With HSE06, we obtain for Na5ICl4 [R-3m] a calculated electronic band gap of 3.9 eV. Calculations on ScGeTe<sub>4</sub> [Cmc2<sub>1</sub>] with r2SCAN+D4 yield an incompressibility of 23 GPa. Calculations on CaCu<sub>6</sub>In<sub>6</sub>(112) [Immm] with r²SCAN yield a surface energy of 1.0 J m⁻². Calculations on Pb<sub>7</sub>ZnTi<sub>8</sub>O<sub>24</sub> [Pm-3m] (gap: HSE06, wavelength: 589, thickness: 500) with r2SCAN with spin-orbit coupling, by independent particles and with the shift to HSE06's gap, where absorption reaches 1 per μm (remark: by direct transitions alone, 0.65 eV above the indirect gap) yield a threshold energy hν for an absorption coefficient of 1 per μm including the spin-orbit interaction of 2.99 eV. Calculations on Sr3Ga2O6 [R-3] with PBE0 yield a mean atomic volume of 16 Å3/atom. Calculations on Cu<sub>2</sub>ZnIn<sub>2</sub>S<sub>5</sub> [Cm] with r2SCAN+rVV10 yield an E<sub>f</sub> of -0.7 eV atom⁻¹. With r²SCAN, we obtain for MnFe<sub>2</sub>Ge<sub>3</sub> [Cmmm] an incompressibility of 108 GPa. Calculations on MoO(SO4) [P4/n] with HSE06 yield a volumetric mass density of 4.32 g/cm³ and a signed distance to the hull of all other phases (positive above) of 43 meV per atom. Calculations on PrNi<sub>2</sub>Si<sub>2</sub> [I4/mmm] with r²SCAN yield a signed spin polarisation of the current (majority +, minority −) of 0.00 %, a smallest unscreened plasma frequency for any polarisation direction of 4.45 eV, a maximum plasma frequency over all directions of 5.50 eV, a resistivity–MFP product of 11.1 10⁻¹⁶ Ω m², a resistivity times electron mean free path along the axis where the product is smallest of 9.6 10⁻¹⁶ Ω m² and a highest ρλ among the transport axes of 12.0 10⁻¹⁶ Ω m². When GdAlO3 (Pnma) is measured, the bulk modulus is 203 GPa (perovskite, isotropic aggregate). Calculations on GdAlO<sub>3</sub> perovskite with r²SCAN yield an incompressibility of 203 GPa. Calculations on ZrGaAl2 [I4/mmm] with r²SCAN yield a calculated electronic band gap of 0.0 eV. With HSE06, we obtain for Rb<sub>2</sub>TcI<sub>4</sub>Br<sub>2</sub> [I4/mmm] a calculated electronic band gap of 1.9 eV. Calculations on La<sub>3</sub>RuGe<sub>3</sub>(021) [Cmcm] with r²SCAN (remark: on the LaRu side of (021), next to La and Ru) yield a r²SCAN barrier height E<sub>b</sub> for dissociative chemisorption of gaseous CH<sub>4</sub> of 0.491 eV, a DFT-r2SCAN reaction barrier for CH<sub>4</sub> dissociation from the adsorbed molecular precursor of 0.66 eV, a CH<sub>4</sub> dissociation TS energy (r2SCAN) of 0.49 eV and a dissociative chemisorption energy of CH<sub>4</sub> with fragments on neighbouring sites at the r²SCAN level of -0.29 eV. Calculations on the V<sub>Ga</sub><sup>0</sup> defect in Mg<sub>2</sub>Ga<sub>2</sub>Se<sub>3</sub>S<sub>2</sub> [P-3m1] with r2SCAN+rVV10 yield a change in net magnetic moment per vacancy of 0.00 μB. With HSE06, we obtain for BeCdGe2P4 [I-4] an E<sub>f</sub> of -0.2 eV atom⁻¹. Calculations on the (101) surface of BaSnSb2 [I4/mcm] with RPA, on RPBE's structures yield an adsorption energy of OH in the random phase approximation of -0.54 eV. Calculations on Zr<sub>3</sub>Zn<sub>3</sub>N(211) [Fd-3m] with r2SCAN+rVV10 yield a surface energy of 2.1 J m⁻². Calculations on a neutral Al vacancy in AlSiP3 [Pnma] (Al-rich) with r²SCAN yield an E<sub>form</sub> of 3.6 eV. With the study of a defect (r2SCAN, against HSE06's band edges), we obtain for interstitial Ni in Cd3ZnTe4 [I-42m] a defect formation energy E<sub>f</sub> (E<sub>F</sub> at midgap, most favorable chemical potentials) of 1.64 eV and a formation energy of the interstitial with the Fermi level at midgap, referenced to the pure element of 1.64 eV. Calculations on GaSiTe [R-3m] with HSE06 yield a calculated electronic band gap of 1.6 eV. Calculations on the (130) surface of Ti3ZnO [Cmcm] (slab: large) with r²SCAN yield an energy of chlorine adsorption with the regularized-restored SCAN (r²SCAN) functional of -2.86 eV. Calculations on CaPb(BO<sub>3</sub>)<sub>2</sub> [R-3] with DD-r2SCANH with spin-orbit coupling yield a DD-r2SCANH minimum direct gap minus fundamental gap of 0.58 eV. With r2SCAN+rVV10, we obtain for ZrV<sub>2</sub>Se<sub>4</sub> [Cm] a maximum local magnetic moment of 2.25 μB, a magnetization of 0.00 T and a min(E<sub>non</sub>-FM) − E<sub>FM</sub> of -139 meV per magnetic atom. With r²SCAN, we obtain for Bi3O4Cl [C2/c] a volumetric mass density of 7.90 g/cm³, a signed distance to the hull of all other phases (positive above) of 2 meV per atom and an E<sub>coh</sub> per atom of 3.79 eV atom⁻¹. With RPBE, we obtain for ScMn<sub>6</sub>Ge<sub>6</sub>(20-21) [P6/mmm] a surface energy of 1.4 J m⁻². With r²SCAN, we obtain for LaYO<sub>2</sub>(O<sub>2</sub>) [Cm] a self-trapped hole level depth of 2.11 eV and an E<sub>ST</sub> (hole) of 0.944 eV. With r2SCAN+rVV10, against HSE06's band edges, we obtain for P on Se's site in MgCd2ZnSe4 [I-4] a min(E<sub>T</sub> − E<sub>V</sub>, E<sub>C</sub> − E<sub>T</sub>) for the deepest defect level of 0.91 eV and a phosphorus acceptor binding energy relative to the top of the valence band of 0.91 eV. With HSE06, we obtain for Ti(SO<sub>3</sub>)<sub>2</sub> [Pa-3] (spin-paired calculation) a calculated electronic band gap of 3.3 eV. With r²SCAN, we obtain for Ca<sub>16</sub>RuSi<sub>7</sub>O<sub>32</sub> [Cm] an E<sub>f</sub> of -3.2 eV atom⁻¹. As measured, Y2B3C2 (Cmmm) has a volume of 12.16 Å³/atom (diffraction). Calculations on Y<sub>2</sub>B<sub>3</sub>C<sub>2</sub> [Cmmm] with LDA yield a mean atomic volume of 12 Å3/atom. Calculations on the Al<sub>Sn</sub> defect in Bi<sub>12</sub>SnO<sub>20</sub> [I23] with the study of a defect (r2SCAN, against HSE06's band edges, with one trapped carrier's self-interaction removed) yield a defect formation energy E<sub>f</sub> (E<sub>F</sub> at midgap, most favorable chemical potentials) of -0.33 eV and an E<sub>form</sub> (lowest-energy defect site, midgap E<sub>F</sub>, growth conditions favouring the defect) of -0.33 eV. With r2SCAN+rVV10, we obtain for OsSbS [P21/c] an incompressibility of 165 GPa.